Calculated properties

mBJ run on NaLi6BiO6 (space group R-3m) finished: calculated band gap = 2.62 eV
HSE06@PBE run on α-lithium aluminum oxide (space group #166), (0001)-plane biaxial strain: +0.5% finished: calculated band gap = 8.17 eV
HSE06@PBE run on rock-salt barium selenide finished: calculated band gap = 2.78 eV [experimental value: band gap 3.6 eV]
AM05 run on LaCo5 (space group #191), with the lattice vectors of LaPt5 finished: calculated band gap = 0.00 eV
PBEsol run on Pb2HfTiO6 (space group #225) finished: calculated band gap = 2.41 eV
r2SCAN run on α-ThSi2-type lanthanum disilicide, shear strain of +6.75% between the [110] and [001] directions finished: calculated band gap = 0.00 eV [experimental value: unstrained LaSi2 (I41/amd): band gap 0 eV (a metal, no gap)]
TPSS run on GeZrO4 (space group #115) finished: calculated band gap = 0.99 eV
GW (G0W0@PBE) run on TiSiC2 (space group #156), 3 GPa (remark: doubtful: the step to a band edge, which was taken from another method's bands, may not hold here) finished: calculated band gap = 1.65 eV
HSE06@PBE run on GaAlSb2 (space group R3m) finished: calculated band gap = 0.89 eV
B3LYP run on ordered Sn0.5Ge0.5C3 (space group #111), 6 GPa finished: calculated band gap = 2.34 eV
PBE run on ordered Sn0.75Si0.25O2 (space group #10) finished: calculated band gap = 1.13 eV
HSEsol run on GaLuO3 (space group #161) finished: calculated band gap = 5.17 eV
HSE06@PBE run on NbNO (space group #109), +1% axial strain in the [110] direction finished: calculated band gap = 2.45 eV [experimental value: NbNO (P21/c): optical gap 2.1 eV (at an unstated temperature, on a film)]
r2SCAN run on RbIn3Se2 (space group #191) finished: calculated band gap = 0.00 eV
HSE06 run on Ta3VSe8, 2D form finished: calculated band gap = 0.00 eV
PBEsol run on alpha-PbO2-type germania (space group #60) finished: calculated band gap = 1.28 eV [experimental value: GeO2 (rutile, P42/mnm): optical gap 5.35 eV (direct-allowed transition)]
PBEsol run on Zr4Mo2CN (space group #164) finished: calculated band gap = 0.00 eV
PBE run on Sr4AsNbO8 (space group #12) (remark: doubtful: the gap is so narrow that the bands may be crossed or inverted) finished: calculated band gap = 0.13 eV
PBE run on FeCoO4, sheet, +3% biaxial strain in its plane finished: calculated band gap = 0.00 eV
PBEsol run on ZrMoCN (space group #156), -1.5% axial strain in the [0001] direction finished: calculated band gap = 0.00 eV
WC+SOC run on ordered AlP0.5As0.5 (space group #156), -0.8% axial strain in the [0001] direction finished: calculated band gap = 1.49 eV
PBE0@PBE run on YAlN2 (space group R-3m) finished: calculated band gap = 2.46 eV
HSE06@PBE run on KLaHf2O6 (space group #225), 9 GPa finished: calculated band gap = 5.03 eV
HSE06@PBE run on W2MoO9 (space group #65), shear strain of +2.25% between the [001] and [010] directions finished: calculated band gap = 1.85 eV
PBE run on PbBi2SnO6 (space group #146) finished: calculated band gap = 1.97 eV
LAK run on RuNiCl6, sheet, +1% biaxial strain in its plane finished: calculated band gap = 0.47 eV
LDA run on SnO, sheet, +3% uniaxial strain along a shortest lattice vector finished: calculated band gap = 2.90 eV
PBE0@PBE run on MgZnO2 (space group P4/mmm) finished: calculated band gap = 4.22 eV [experimental value: Mg0.5Zn0.5O (alloy): band gap 4.5 eV (film)]
HSE06@PBE run on β-silicon nitride (space group #176) finished: calculated band gap = 5.68 eV [experimental value: Si3N4 (amorphous): band gap 5.0 eV (stoichiometric)]
GFN1-xTB (tight binding) run on Ti2WMoS8 (space group #156), shear strain of +3.6% between the [1-100] and [11-20] directions finished: calculated band gap = 0.00 eV
r2SCAN run on Pb3CdSn2S6 (space group #65), (100)-plane biaxial strain: -1.5% finished: calculated band gap = 0.00 eV
PBEsol run on BaAg2GeS4 (space group #121), (001)-plane biaxial strain: +2% finished: calculated band gap = 0.26 eV [experimental value: unstrained BaAg2GeS4 (tetragonal, I-42m): band gap 2.12 eV]